crystal & symmetry & measured & theory & result \\
\hline
Li$_3$NiFe$_3$O$_8$ & #166 & - & DFT-HSE06 & calculated smallest direct gap 2.35 eV \\
Tl$_2$AgGdI$_6$ & #147 & - & DFT-HSE06 & calculated smallest direct gap 3.35 eV; calculated E$_{gap}$ with SO coupling 2.97 eV \\
Ba$_3$ScAl$_2$O$_8$ & #12 & - & DFT-HSE06 & calculated smallest direct gap 2.29 eV \\
chalcopyrite CdGeAs$_2$ & #122 & band gap = 0.53 eV (chalcopyrite, 298 K), band gap = 0.53 eV & DFT-HSE06 & calculated smallest direct gap 0.52 eV; calculated E$_{gap}$ with SO coupling 0.46 eV; calculated SOC-corrected minimum direct gap 0.46 eV \\
NaBrF$_6$ & #12 & - & DFT-HSE06 & calculated smallest direct gap 4.98 eV; calculated E$_{gap}$ with SO coupling 4.88 eV \\
ZrSe2 & R-3m & ZrSe2 (C6 (CdI2 type), P-3m1): optical gap = 1.2 eV (298 K); ZrSe2 (P-3m1): smallest direct gap = 1.61 eV & DFT-HSE06 & calculated smallest direct gap 1.82 eV; calculated E$_{gap}$ with SO coupling 0.71 eV; calculated SOC-corrected minimum direct gap 1.63 eV \\
Na$_4$NiI$_6$F & #8 & - & DFT-HSE06 & calculated smallest direct gap 1.06 eV \\
Ba2GeSb2 & P21/c & - & r2SCAN+rVV10 & calculated smallest direct gap 0.68 eV; calculated E$_{gap}$ with SO coupling 0.45 eV \\
PtIn6Ga2O8 & Fm-3m & - & DFT-HSE06 & calculated smallest direct gap 1.63 eV; calculated E$_{gap}$ with SO coupling 1.47 eV; calculated SOC-corrected minimum direct gap 1.52 eV \\
Pu3TeCl7 & P3m1 & - & DFT-HSE06 & calculated smallest direct gap 2.78 eV \\
ordered NbSeI$_{0.5}$Br$_{0.5}$ & #44 & - & r2SCAN+rVV10 & calculated smallest direct gap 0.29 eV; calculated E$_{gap}$ with SO coupling 0.29 eV \\
Sr$_3$MnO$_5$ & #140 & - & r2SCAN+U & calculated smallest direct gap 1.54 eV \\